Simulation summary

crystal  space group  theory  result  experiment
MgZn2-type Re2Zr  -  PBEsol+SOC  electron phonon coupling lambda 0.88; three lowest branches share of lambda 11 %; superconducting temperature 7.9 K; superconducting temperature anisotropic 8.5 K; superconducting temperature by McMillan's formula 8.1 K; superconducting temperature by Allen and Dynes formula 8.5 K  electron–phonon coupling constant 0.7 (hexagonal MgZn2-type C14 Laves phase, ceramic, by McMillan's formula, specific heat with McMillan formula), superconducting temperature 5.9 K (C14)
Ru2MgSc3  P4/mmm, No. 123  r²SCAN  electron phonon coupling lambda 0.24; three lowest branches share of lambda 28 %; superconducting temperature 0.00 K; superconducting temperature anisotropic 0.00 K; Sommerfeld coefficient with phonon enhancement 9.9 mJ/(K² mol of formula units); states of both spins at Fermi level 0.56 per eV per atom  -
CaCu2Si2  I4/mmm  r²SCAN  electron phonon coupling lambda 0.27; three lowest branches share of lambda 31 %; superconducting temperature 0.00 K; superconducting temperature anisotropic 0.00 K; Sommerfeld coefficient with phonon enhancement 4.3 mJ/(K² mol of formula units); states of both spins at Fermi level 0.29 per eV per atom  -
Pd5Al3  Pbam  r²SCAN  electron phonon coupling lambda 0.27; three lowest branches share of lambda 21 %; superconducting temperature 0.00 K; superconducting temperature anisotropic 0.00 K; Sommerfeld coefficient with phonon enhancement 8.3 mJ/(K² mol of formula units); states of both spins at Fermi level 0.35 per eV per atom  -
Ti4CuS8  F-43m, No. 216  r²SCAN  electron phonon coupling lambda 0.50; three lowest branches share of lambda 12 %; superconducting temperature 1.5 K; superconducting temperature anisotropic 2.0 K; superconducting temperature by McMillan's formula 1.7 K; superconducting temperature by Allen and Dynes formula 1.8 K  -
NbZr3C2N2  R-3m, No. 166  r²SCAN  electron phonon coupling lambda 0.73; three lowest branches share of lambda 25 %; superconducting temperature 9.8 K; superconducting temperature anisotropic 10 K; superconducting temperature by McMillan's formula 11 K; superconducting temperature by Allen and Dynes formula 11 K  -
CaAuSn  Imm2  r²SCAN  electron phonon coupling lambda 0.43; three lowest branches share of lambda 28 %; superconducting temperature 0.31 K; superconducting temperature anisotropic 0.90 K; superconducting temperature by McMillan's formula 0.36 K; superconducting temperature by Allen and Dynes formula 0.37 K  -
SnPdHo  Pnma, No. 62  r²SCAN  electron phonon coupling lambda 0.45; three lowest branches share of lambda 19 %; superconducting temperature without 4f moments 0.39 K; superconducting temperature anisotropic without 4f moments 0.43 K; superconducting temperature by McMillan's formula without 4f moments 0.44 K; superconducting temperature by Allen and Dynes formula without 4f moments 0.45 K  -
ZrHfC2  R-3m, No. 166  r²SCAN  electron phonon coupling lambda 0.19; three lowest branches share of lambda 22 %; superconducting temperature 0.00 K; superconducting temperature anisotropic 0.00 K; Sommerfeld coefficient with phonon enhancement 1.4 mJ/(K² mol of formula units); states of both spins at Fermi level 0.12 per eV per atom  -
Ir2RhSc4  R-3m, No. 166  r²SCAN  electron phonon coupling lambda 0.28; three lowest branches share of lambda 31 %; superconducting temperature 0.00 K; superconducting temperature anisotropic 0.00 K; Sommerfeld coefficient with phonon enhancement 12 mJ/(K² mol of formula units); states of both spins at Fermi level 0.59 per eV per atom  -
Pd3Ti2  Cmcm, No. 63  r²SCAN  electron phonon coupling lambda 0.40; three lowest branches share of lambda 34 %; superconducting temperature 0.22 K; superconducting temperature anisotropic 0.29 K; superconducting temperature by McMillan's formula 0.27 K; superconducting temperature by Allen and Dynes formula 0.28 K  -
Ga4CuPdSc2  Amm2, No. 38  r²SCAN  electron phonon coupling lambda 0.26; three lowest branches share of lambda 21 %; superconducting temperature 0.00 K; superconducting temperature anisotropic 0.00 K; Sommerfeld coefficient with phonon enhancement 7.3 mJ/(K² mol of formula units); states of both spins at Fermi level 0.30 per eV per atom  -
Mo3W  R-3m, No. 166  PBEsol+SOC  electron phonon coupling lambda 0.38; three lowest branches share of lambda 23 %; superconducting temperature 0.27 K; superconducting temperature anisotropic 0.37 K; superconducting temperature by McMillan's formula 0.30 K; superconducting temperature by Allen and Dynes formula 0.30 K  -
AgCuCa3  P2_1/m, No. 11  r²SCAN  electron phonon coupling lambda 0.23; three lowest branches share of lambda 32 %; superconducting temperature 0.00 K; superconducting temperature anisotropic 0.00 K; Sommerfeld coefficient with phonon enhancement 8.9 mJ/(K² mol of formula units); states of both spins at Fermi level 0.61 per eV per atom  -
Zr5GeSb3  P6_3/mcm, No. 193  r²SCAN  electron phonon coupling lambda 0.39; three lowest branches share of lambda 8 %; superconducting temperature 0.25 K; superconducting temperature anisotropic 0.31 K; superconducting temperature by McMillan's formula 0.29 K; superconducting temperature by Allen and Dynes formula 0.29 K  -
LaPt5  P6/mmm  r²SCAN  electron phonon coupling lambda 0.45; three lowest branches share of lambda 30 %; superconducting temperature 0.41 K; superconducting temperature anisotropic 0.55 K; superconducting temperature by McMillan's formula 0.46 K; superconducting temperature by Allen and Dynes formula 0.47 K  -
CuScSi  Pnma, No. 62  r²SCAN  electron phonon coupling lambda 0.19; three lowest branches share of lambda 18 %; superconducting temperature 0.00 K; superconducting temperature anisotropic 0.00 K; Sommerfeld coefficient with phonon enhancement 2.5 mJ/(K² mol of formula units); states of both spins at Fermi level 0.30 per eV per atom  -
InPt4La  F-43m, No. 216  PBEsol+SOC  electron phonon coupling lambda 0.73; three lowest branches share of lambda 50 %; superconducting temperature 1.8 K; superconducting temperature anisotropic 1.9 K; superconducting temperature by McMillan's formula 2.1 K; superconducting temperature by Allen and Dynes formula 2.2 K  -
Ni4La2GeP3  P-4m2, No. 115  r²SCAN  electron phonon coupling lambda 0.61; three lowest branches share of lambda 37 %; superconducting temperature 2.5 K; superconducting temperature anisotropic 4.2 K; superconducting temperature by McMillan's formula 2.8 K; superconducting temperature by Allen and Dynes formula 2.9 K  -
α-WB  I41/amd  PBEsol+SOC  electron phonon coupling lambda 0.46; three lowest branches share of lambda 27 %; superconducting temperature 1.1 K; superconducting temperature anisotropic 1.2 K; superconducting temperature by McMillan's formula 1.3 K; superconducting temperature by Allen and Dynes formula 1.3 K  superconducting temperature 4.3 K (by magnetic measurements)
SnRhLa  P-62m, No. 189  PBEsol+SOC  electron phonon coupling lambda 0.71; three lowest branches share of lambda 19 %; superconducting temperature 3.5 K; superconducting temperature anisotropic 3.9 K; superconducting temperature by McMillan's formula 3.7 K; superconducting temperature by Allen and Dynes formula 3.8 K  electron–phonon coupling constant 0.57 (single crystal, by McMillan's formula, McMillan formula with mu* = 0.15), superconducting temperature 1.8 K (ZrNiAl type, single crystal, peak position in specific heat)
bcc Ta  -  PBEsol+SOC  electron phonon coupling lambda 0.95; superconducting temperature 7.8 K; superconducting temperature anisotropic 7.9 K; superconducting temperature by McMillan's formula 7.9 K; superconducting temperature by Allen and Dynes formula 8.2 K; superconducting gap 1.3 meV  electron–phonon coupling constant 0.65, superconducting temperature 4.38 K
CuZrGe  Pnma, No. 62  r²SCAN  electron phonon coupling lambda 0.28; three lowest branches share of lambda 13 %; superconducting temperature 0.00 K; superconducting temperature anisotropic 0.00 K; Sommerfeld coefficient with phonon enhancement 3.7 mJ/(K² mol of formula units); states of both spins at Fermi level 0.40 per eV per atom  -
LaGa2Al2  I4/mmm  r²SCAN  electron phonon coupling lambda 0.50; three lowest branches share of lambda 32 %; superconducting temperature 1.1 K; superconducting temperature anisotropic 1.1 K; superconducting temperature by McMillan's formula 1.3 K; superconducting temperature by Allen and Dynes formula 1.3 K  -
InCa  I4/mmm, No. 139  r²SCAN  electron phonon coupling lambda 0.33; three lowest branches share of lambda 24 %; superconducting temperature 0.00 K; superconducting temperature anisotropic 0.00 K; Sommerfeld coefficient with phonon enhancement 2.5 mJ/(K² mol of formula units); states of both spins at Fermi level 0.40 per eV per atom  -
BiY2Sb  R-3m, No. 166  r²SCAN  electron phonon coupling lambda 0.10; three lowest branches share of lambda 24 %; superconducting temperature 0.00 K; superconducting temperature anisotropic 0.00 K; Sommerfeld coefficient with phonon enhancement 1.1 mJ/(K² mol of formula units); states of both spins at Fermi level 0.11 per eV per atom  -
Li5Tl2  R-3m  r²SCAN  electron phonon coupling lambda 0.59; three lowest branches share of lambda 39 %; superconducting temperature 1.3 K; superconducting temperature anisotropic 1.4 K; superconducting temperature by McMillan's formula 1.7 K; superconducting temperature by Allen and Dynes formula 1.8 K  -
CuNiCa  Imma, No. 74  r²SCAN  electron phonon coupling lambda 0.17; three lowest branches share of lambda 34 %; superconducting temperature 0.00 K; superconducting temperature anisotropic 0.00 K; Sommerfeld coefficient with phonon enhancement 2.7 mJ/(K² mol of formula units); states of both spins at Fermi level 0.33 per eV per atom  -
TiHf2N  Immm, No. 71  r²SCAN  electron phonon coupling lambda 0.32; three lowest branches share of lambda 33 %; superconducting temperature 0.00 K; superconducting temperature anisotropic 0.00 K; Sommerfeld coefficient with phonon enhancement 5.6 mJ/(K² mol of formula units); states of both spins at Fermi level 0.45 per eV per atom  -
In5RhZr  P4/mmm, No. 123  r²SCAN  electron phonon coupling lambda 0.44; three lowest branches share of lambda 20 %; superconducting temperature 0.39 K; superconducting temperature anisotropic 0.70 K; superconducting temperature by McMillan's formula 0.44 K; superconducting temperature by Allen and Dynes formula 0.45 K  -
Sc3GeN  Cmcm, No. 63  r²SCAN  electron phonon coupling lambda 0.31; three lowest branches share of lambda 24 %; superconducting temperature 0.00 K; superconducting temperature anisotropic 0.14 K; Sommerfeld coefficient with phonon enhancement 8.0 mJ/(K² mol of formula units); states of both spins at Fermi level 0.52 per eV per atom  -
InLa2Ge2  P4/mbm, No. 127  r²SCAN  electron phonon coupling lambda 0.52; three lowest branches share of lambda 19 %; superconducting temperature 1.0 K; superconducting temperature anisotropic 1.2 K; superconducting temperature by McMillan's formula 1.2 K; superconducting temperature by Allen and Dynes formula 1.2 K  -